DFT results

compound  space group  case  method  remark  result  experiment
hexagonal CoPd  No. 187  -  PBE  -  crystal density 10.21 g/cc; average nearest-neighbor distance 2.639 Å; unit cell dimension a 2.701 Å; unit-cell parameter c 4.257 Å; avg. NN distance at the Pd site (12 neighbors) 2.670 Å  -
cubic Ti6IrCu  No. 200  -  MACE-MPA-0 (machine-learned potential)  without LO-TO splitting  highest phonon wavenumber at q = 0 (without LO–TO splitting) 269 cm-1  -
HfNb2V3N6  P3m1  -  SevenNet-0 (machine-learned potential)  -  mean atomic volume 9.9 Å3/atom  -
omega-Zr  P6/mmm  -  PBEsol  -  bulk modulus B0 101 GPa  bulk modulus = 90 GPa (synchrotron X-ray diffraction)
luzonite-type InGa3As4  -  -  revTPSS  -  mean atomic volume 24.2 Å3/atom  -
trigonal InBNP  No. 156  -2.4% biaxial strain in (0001), no Poisson relaxation  PBEsol  -  strain energy per atom 17.20 meV/atom; average in-plane stress (tensile positive) -8.632 GPa  -
Lu2CoGa8  P4/mmm  -  PET-OMat-S (machine-learned potential)  -  formation energy per atom -0.44 eV/atom  -
monoclinic CaZn3O4  No. 12  -  LDA  -  crystal density 6.120 g/cc; average nearest-neighbor distance 2.091 Å; unit cell dimension a 10.07 Å; b 3.080 Å; unit-cell parameter c 5.326 Å; ∠(a, c) of the conventional cell 99.68 deg  -
orthorhombic BaPbZrSnO6  No. 25  -  PBE  -  mean atomic volume 14.9 Å3/atom  -
tetragonal Al3As2Sb  No. 119  -  AM05  -  frequency of the lowest Γ-point optical mode (negative values denote imaginary frequencies) 69.27 cm-1  -
orthorhombic Sc2YGaN4  No. 47  -  PET-OMat-S (machine-learned potential)  without LO-TO splitting  highest phonon wavenumber at q = 0 (without LO–TO splitting) 597 cm-1  -
Al  -  -  r2SCAN  -  bulk modulus B0 93 GPa  bulk modulus = 76 GPa (polycrystal, average value)